With TASK, we obtain for ordered Ge0.25Sn0.75O2 [C2/m, #12] (lattice fixed to that of HfSn3O8) a computed band gap of 1.73 eV. Calculations on h-BN [P63/mmc] (+3% shear strain between [0001] and [1-100]) with GFN1-xTB (tight binding) yield a computed band gap of 3.97 eV. When unstrained BN (hexagonal, P63/mmc) is measured, the band gap is 5.8 eV (298 K). Calculations on Al2Mn2YC [P4/mmm, #123] with PBEsol+DMFT yield a computed band gap of 0.00 eV. Calculations on AgKTe [P63/mmc, #194] with LAK yield a computed band gap of 0.98 eV. Calculations on AlV3O6 [R3] with DFT-HSE06 (remark: not the ground state; doubtful) yield a computed band gap of 1.87 eV. Calculations on Ga4Al2P3As3 [P-4m2] (+4.5% uniaxial strain along [100], other dimensions held) with DFT-HSE06 yield a computed band gap of 1.75 eV. With DFT-HSE06, we obtain for IrLaSb2 [P4/nmm, #129] a computed band gap of 0.00 eV. With rVV10, we obtain for Pt2TiYCa [I-4m2, #119] a computed band gap of 0.00 eV. Calculations on NaAgCdGeO4 [I-4] (on the lattice of NaAgCdPbO4) with DFT-HSE06 yield a computed band gap of 1.99 eV. Calculations on stibnite antimony(III) sulfide [Pnma, #62] (biaxial ε_∥ = +4.5%, (001) plane) with r2SCAN+D3(BJ) yield a computed band gap of 1.19 eV. In the lab, unstrained Sb2S3 (Pnma) shows a band gap of 1.7 eV (0 K). With DD-RSH-CAM, we obtain for GaAl2P2Sb [Imm2] (on the lattice of GaAl2P2As) a computed band gap of 1.37 eV. Calculations on Sc3K3Se2STe3 [Cm, #8] (+1.6% [100] uniaxial strain) with TASK yield a computed band gap of 1.72 eV. Calculations on ordered Zn0.5Cd0.5N6 [P1, #1] with SCAN0 yield a computed band gap of 5.29 eV. With DFT-HSE06, we obtain for BeHf [Cmcm] a computed band gap of 0.00 eV. With HSEsol+SOC, we obtain for SnInSb [P3m1, #156] a computed band gap of 0.00 eV. With DFT-PBEsol, we obtain for NiIrV [P63/mmc, #194] a computed band gap of 0.00 eV. Calculations on MoTiTe4 [Pmmn, #59] with DFT-HSE06 yield a computed band gap of 0.00 eV. With DFT-HSE06, we obtain for Al3AgAs2Te2 [P-4m2, #115] (biaxial ε_∥ = +1.6%, (100) plane) a computed band gap of 1.44 eV. Calculations on BiAlO3 [Cm] (on the lattice of BiGaO3) with MS2 yield a computed band gap of 2.51 eV. With GW (G0W0@r2SCAN), we obtain for Cd4ZnTe5 [Imm2] a computed band gap of 1.66 eV. Experiment gives Cd4ZnTe5 (alloy, F-43m) a band gap of 1.57 eV (300 K, optical transmission cut-on). With DFT-HSE06, we obtain for monoclinic zirconium oxide [P21/c, #14] a computed band gap of 5.21 eV. Experimentally, it has a band gap of 5.3 eV. With DFT-HSE06, we obtain for PdCs2F6 [P-3m1, #164] a computed band gap of 4.70 eV. With DD-r2SCANH, we obtain for HgCd4SSe4 [R3m, #160] (under biaxial strain of +1.6% in the (0001) plane, other dimensions fixed) a computed band gap of 1.08 eV. With DFT-HSE06, we obtain for Li2S [Pnma] (-1.5% biaxial strain in the (100) plane) a computed band gap of 4.88 eV.